First-principles data

- Y2NbVO8 (space group I-4m2), -0.5% biaxial strain in the (110) plane: HSE06 cell volume per atom 14 Å³ per atom
- CaSbO3 (space group R-3), with the lattice vectors of CaBiO3: r2SCAN energy at which optical absorption first reaches 10 per micrometre 2.272 eV, reflectance at 589 nm 23.85 %, index of refraction n for 589 nm light 2.905, extinction coefficient k at 589 nm 0.095, index of refraction n for 193 nm light 1.795, extinction coefficient k at 193 nm 1.275
- Ba2Sc2O5 (space group P21/c): LDA (remark: doubtful: it includes the strain energy of another functional's geometry) formation energy from the elements -3.3 eV/atom
- Zr3Ti3CoSeS (space group P-6): PBEsol formation energy from the elements -0.9 eV/atom
- beta-InSe: PET-MAD-S 1.6+D3(BJ) (machine-learned potential) (remark: without LO-TO splitting) highest optical phonon frequency at Γ 233 cm⁻¹; vs experiment: highest zone-centre phonon = 226.7 cm⁻¹ (single crystal, Raman)
- SnSi4C3Ge2 (space group Imm2), (100)-plane biaxial strain: -0.5%: r2SCAN+rVV10 density of states within about 0.2 eV of the Fermi energy 0.144 states/eV per atom, strain-induced change in total energy 0.371 meV per atom, average in-plane stress (σxx + σyy)/2 (tensile > 0) -0.679 GPa
- TlI-type SnS: r2SCAN0 calculated VBM–CBM gap 1.5 eV; vs experiment: SnS (orthorhombic layered, Pnma): band gap = 1.15 eV (80 K, optical absorption)
- Zr2Mn (space group I4/mmm): MACE-MPA-0 (machine-learned potential) lowest optical phonon frequency at Γ (imaginary shown as negative) 107.8 cm⁻¹
- C12H12CrO6 (space group R3): HSE06+D3(BJ) (remark: doubtful: the result may have an error that comes from the set-up or the analysis) average electron effective mass 3.93 m_e
- Pb4SrTe5 (space group R-3m), (0001)-plane biaxial strain: +0.8%: r2SCAN cell volume per atom 36 Å³ per atom
- La2CoNiCu2Si4 (space group P4mm): LAK reflectance at 589 nm 47.00 %, index of refraction n for 589 nm light 2.446, extinction coefficient k at 589 nm 2.566, index of refraction n for 193 nm light 1.797, extinction coefficient k at 193 nm 2.114
- CaCr2S4 (space group P2/m), parallel spins: SOGGA11-X maximum spin magnetic moment on a single atom 3.083 Bohr magnetons